Computed values

HSE gives magnesium scandium selenide spinel a theoretical max. energy gap near EF of 2.051 eV and a theoretical ε(lowest unoccupied) − ε(highest occupied) of 2.051 eV. When it is measured, the band gap is 2.3 eV (powder, optical absorption). LDA+U gives a Ti atom occupying a vanadium lattice site in magnesium metavanadate (C2/m, No. 12) (1 in 12) (remark: doubtful: a label or description may not fit the structure that was computed) a theoretical max. energy gap near EF of 2.422 eV and a theoretical ε(lowest unoccupied) − ε(highest occupied) of 0.118 eV. HSE gives a neutral vacant Sc site in VScMg2O6 (R3, No. 146) (40-atom cell) a theoretical max. energy gap near EF of 2.319 eV, a theoretical ε(lowest unoccupied) − ε(highest occupied) of 2.319 eV, a total spin magnetic moment of the cell of 3 μ_B and a largest local spin magnetic moment μ_spin of 0.633 μ_B. LDA predicts that an As atom occupying a Te lattice site (next to 3 In) in In5AgTe8 (P-42m, No. 111) (1 in 16) (remark: doubtful) has a theoretical max. energy gap near EF of 0.307 eV. As measured, undoped In5AgTe8 (P-42m) has a band gap of 1.11 eV (optical). HSE gives Al6GaAs6Sb (Cm, No. 8) a theoretical max. energy gap near EF of 1.655 eV and a theoretical ε(lowest unoccupied) − ε(highest occupied) of 1.655 eV. HSE06+D3(BJ) gives a Zn atom occupying a Ni lattice site in O1-nickel(IV) oxide (P-3m1, No. 164) (16.7% Zn) a theoretical max. energy gap near EF of 0.919 eV, a theoretical ε(lowest unoccupied) − ε(highest occupied) of 0.912 eV, a total spin magnetic moment of the cell of 2 μ_B and a largest local spin magnetic moment μ_spin of 0.321 μ_B. HSE gives a Pb atom occupying an Al lattice site in AlInSc4N6 (P2/m, No. 10) (1 in 4) a theoretical max. energy gap near EF of 1.824 eV and a theoretical ε(lowest unoccupied) − ε(highest occupied) of 0.000 eV. HSE gives a neutral vacant Se site (site 2 of 3) in ordered ZnS0.25Se0.75 (Cm, No. 8) (32-atom cell) a theoretical max. energy gap near EF of 2.732 eV and a theoretical ε(lowest unoccupied) − ε(highest occupied) of 2.732 eV. HSE gives Cd5Zn3Se2Te6 (R3m) a theoretical max. energy gap near EF of 1.008 eV and a theoretical ε(lowest unoccupied) − ε(highest occupied) of 1.008 eV. B1WC gives a Rb atom occupying a Sr lattice site in SnIn2SrO6 (R3, No. 146) (1 in 4) a theoretical max. energy gap near EF of 1.783 eV, a theoretical ε(lowest unoccupied) − ε(highest occupied) of 0.000 eV, a total spin magnetic moment of the cell of 1 μ_B and a largest local spin magnetic moment μ_spin of 0.147 μ_B. DSH gives zinc metasilicate (Ibam, No. 72) a theoretical max. energy gap near EF of 8.003 eV and a theoretical ε(lowest unoccupied) − ε(highest occupied) of 8.003 eV. optB88-vdW gives a neutral interstitial N atom in zirconium(III) iodide (P-31m, No. 162) (24-atom cell) (remark: doubtful) a theoretical max. energy gap near EF of 0.399 eV.